Calculated properties

HISS gives Pb₃SSeTe (100) [C2/m, #12] (19.5-Å-thick slab) a calculated lowest direct bandgap of 1.004 eV.

LDA gives CsNaMgO₂ (001) [C2/c, #15] (9.7-Å-thick slab) a calculated lowest direct bandgap of 1.559 eV.

HISS gives RbSb (001) [P2₁2₁2₁, #19] (12.7-Å-thick slab) a calculated lowest direct bandgap of 1.470 eV. Measurements on bulk RbSb (P212121) find a band gap of 0.88 eV.

HSE06 predicts that IrSb₂ (010) [P2₁/c, #14] (13.1-Å-thick slab) has a calculated lowest direct bandgap of 0.553 eV.

HSE06 gives Mg₂SeTe (112̄0) [R3m, #160] (15.3-Å-thick slab) a calculated lowest direct bandgap of 3.019 eV.

r2SCAN gives NaC (010) [Immm, #71] (16.2-Å-thick slab) a calculated lowest direct bandgap of 3.418 eV.

HSE12 predicts that BaSn₂O₃ (001) [Imma, #74] (10.3-Å-thick slab) has a calculated lowest direct bandgap of 2.297 eV.

TM predicts that ScTlGeBr₆ [P312, #149] has a calculated lowest direct bandgap of 2.862 eV.

HSE06 predicts that KTlCl₄ (001) [I4₁/a, #88] (11.3-Å-thick slab) has a calculated lowest direct bandgap of 4.055 eV.

HSE06 predicts that La₅PAs₄ (010) [Immm, #71] (12.2-Å-thick slab) (remark: doubtful: the gap is so narrow that the bands may be crossed or inverted) has a calculated lowest direct bandgap of 0.131 eV.

TASK gives Rb₂TeBr₆ (101) [I4/m, #87] (18.6-Å-thick slab) a calculated lowest direct bandgap of 3.031 eV.

HSE06 predicts that the (010) surface of Sc3GaN4 [C2/m] (7.8 Å film) has a calculated lowest direct bandgap of 1.809 eV.

r2SCAN+D4 gives Hg₃Zn₂SeTe₄ (010) [Imm2, #44] (8.9-Å-thick slab) a calculated lowest direct bandgap of 1.042 eV.

HSE06 gives KCuSe [P63/mmc] a calculated lowest direct bandgap of 1.301 eV.

r2SCAN gives the (100) surface of RbSrSb [P4/nmm] (14.0 Å film) a calculated lowest direct bandgap of 1.216 eV.

PBEsol predicts that Bi₂SO₆ (001) [C2/c, #15] (7.8-Å-thick slab) has a calculated lowest direct bandgap of 3.248 eV.

HSEsol predicts that the (110) surface of LiAlSe2 [I-42d] (4.1 Å film) has a calculated lowest direct bandgap of 4.181 eV. Measurements on bulk LiAlSe2 (Pna21) find a band gap of 3.6 eV (powder, optical band gap).

HSE06 gives ZrS₂ (001) [Fd3̄m, #227] (5.1-Å-thick slab) a calculated lowest direct bandgap of 2.332 eV.

HSE03 gives AlVO₄ (110) [Cmcm, #63] (9.1-Å-thick slab) a calculated lowest direct bandgap of 2.593 eV.

HISS predicts that CaAg₂GeF₈ [Cmmm, #65] has a calculated lowest direct bandgap of 4.801 eV.

HSE06 predicts that BaC₂ (010) [C2/c, #15] (9.4-Å-thick slab) has a calculated lowest direct bandgap of 3.203 eV.

HSE06+D3 gives a 2D sheet of CdI2-type SiS₂ [P3̄m1, #164] (1-layer-thick film) a calculated lowest direct bandgap of 2.992 eV.

LDA gives the (100) surface of KBiO2 [C2/c] (6.4 Å film) a calculated lowest direct bandgap of 2.114 eV.

HISS predicts that Rh₂MoO₆ (001) [P4₂/mnm, #136] (13.5-Å-thick slab) (remark: doubtful) has a calculated lowest direct bandgap of 1.171 eV.

HSE12 predicts that Zn₂OS (110) [I4̄2d, #122] (8.7-Å-thick slab) has a calculated lowest direct bandgap of 3.276 eV.

LDA gives tetragonal rutile SnO₂ (101) (8.0-Å-thick slab) a calculated lowest direct bandgap of 0.594 eV. As measured, bulk SnO2 (rutile, P42/mnm) has a band gap of 3.6 eV (direct, low temperature).

HISS+SOC gives the (11-20) surface of K5AuP2 [R-3m] (5.6 Å film) a calculated lowest direct bandgap of 0.398 eV.

HSE06 gives LaInOSe₂ (110) [Aem2, #39] (10.6-Å-thick slab) a calculated lowest direct bandgap of 2.590 eV.

HSE06 gives the (11-20) surface of CaZn2Bi2 [P-3m1] (9.1 Å film) a calculated lowest direct bandgap of 0.964 eV.

HSEsol gives a sheet of RhTeCl [C2/m] (1 layer) a calculated lowest direct bandgap of 2.238 eV. Experimentally, bulk RhTeCl (C2/m) has a band gap of 0.7 eV (295 K, transmission EELS excitation onset).

HSE06 predicts that KTlO (010) [C2/m, #12] (3.6-Å-thick slab) has a calculated lowest direct bandgap of 2.501 eV.

HSE06 gives a (110) film of Cs2In2As2S (about 12 Å thick (on the ordered crystal's own axes), with K for the outermost Cs) a calculated lowest direct bandgap of 1.808 eV.